DFT results

* NaLi2PdH3 in P4/mmm: PBEsol volume per atom 10.8 Å³ per atom
* FeMn<sub>2</sub>P<sub>2</sub> in P-4m2: r²SCAN volume per atom 13.1 Å³ per atom
* CCr<sub>3</sub>Ge in Cmcm, spin-restricted: r²SCAN volume per atom 11.0 Å³ per atom
* AlBrCl in C2/m: r2SCAN+rVV10 volume per atom 29.0 Å³ per atom
* F<sub>7</sub>GaZr in Cmme: r²SCAN volume per atom 11.9 Å³ per atom
* Sb<sub>7</sub>Ti<sub>2</sub>Zr<sub>8</sub> in P-31m: r²SCAN volume per atom 21.7 Å³ per atom
* B<sub>2</sub>Os in R-3m: r²SCAN volume per atom 9.0 Å³ per atom; vs measured: B2Os (Pmmn): volume 9.18 Å³/atom (diffraction)
* I<sub>5</sub>Tl in P-1: r2SCAN+rVV10 volume per atom 44.1 Å³ per atom
* CaNiC2 in P4/mmm: r²SCAN volume per atom 15.9 Å³ per atom
* KMoNbO<sub>6</sub> in P1: r²SCAN volume per atom 13.7 Å³ per atom
* Sn2SeS in Pmc21: HSE06+D3 volume per atom 24.5 Å³ per atom
* LaLuS<sub>3</sub> in Cmcm: r²SCAN volume per atom 23.6 Å³ per atom
* BrSbSr<sub>2</sub> in R-3m: r²SCAN volume per atom 37.0 Å³ per atom
* BeK<sub>2</sub>Te<sub>2</sub> in Ibam: r2SCAN+rVV10 volume per atom 32.3 Å³ per atom
* O<sub>21</sub>P<sub>6</sub>SiTh<sub>2</sub> in P2<sub>1</sub>: r²SCAN volume per atom 13.8 Å³ per atom
* CaH<sub>6</sub>IrZn in F-43m: r²SCAN volume per atom 9.6 Å³ per atom
* AgAlS<sub>2</sub> in R-3m: r2SCAN+rVV10 volume per atom 19.4 Å³ per atom; vs measured: AgAlS2 (P3m1): volume 18.14 Å³/atom (diffraction)
* HfS<sub>6</sub>Sn<sub>2</sub> in P-31m: r2SCAN+rVV10 volume per atom 23.2 Å³ per atom
* Ca4MnO6 in R-3c: r²SCAN volume per atom 12.2 Å³ per atom
* CaHf4As5 in I4/m: r²SCAN volume per atom 20.5 Å³ per atom
* BaSr2Cd3Sb4 in I-42d: r2SCAN+rVV10 volume per atom 30.2 Å³ per atom
* CaMg<sub>5</sub>Pd<sub>2</sub> in Amm2: r²SCAN volume per atom 21.4 Å³ per atom
* GaH<sub>2</sub>NTe in Cmc2<sub>1</sub>: HSE06+D3 volume per atom 15.6 Å³ per atom
* NiSeS in Pmn21: r²SCAN volume per atom 17.1 Å³ per atom
* RbNaO in P-62m: r2SCAN+rVV10 volume per atom 17.7 Å³ per atom
* Ba<sub>4</sub>O<sub>12</sub>Ta<sub>2</sub>TiZn in P4/mmm: r²SCAN volume per atom 13.4 Å³ per atom
* KAuPo in P63/mmc: r2SCAN+rVV10 volume per atom 32.5 Å³ per atom
* ClTe<sub>4</sub>ThY in I4mm: r2SCAN+rVV10 volume per atom 29.4 Å³ per atom
* ThIrGe in Pnma: r²SCAN volume per atom 20.6 Å³ per atom
* B<sub>3</sub>Dy<sub>3</sub>Na<sub>2</sub>O<sub>10</sub> in P1: PBEsol volume per atom 12.1 Å³ per atom
* Ba<sub>2</sub>H<sub>6</sub>Ni in C2/m: r2SCAN+rVV10 volume per atom 14.5 Å³ per atom
* CLi<sub>2</sub>N<sub>5</sub>Na in P-1: r2SCAN+rVV10 volume per atom 11.8 Å³ per atom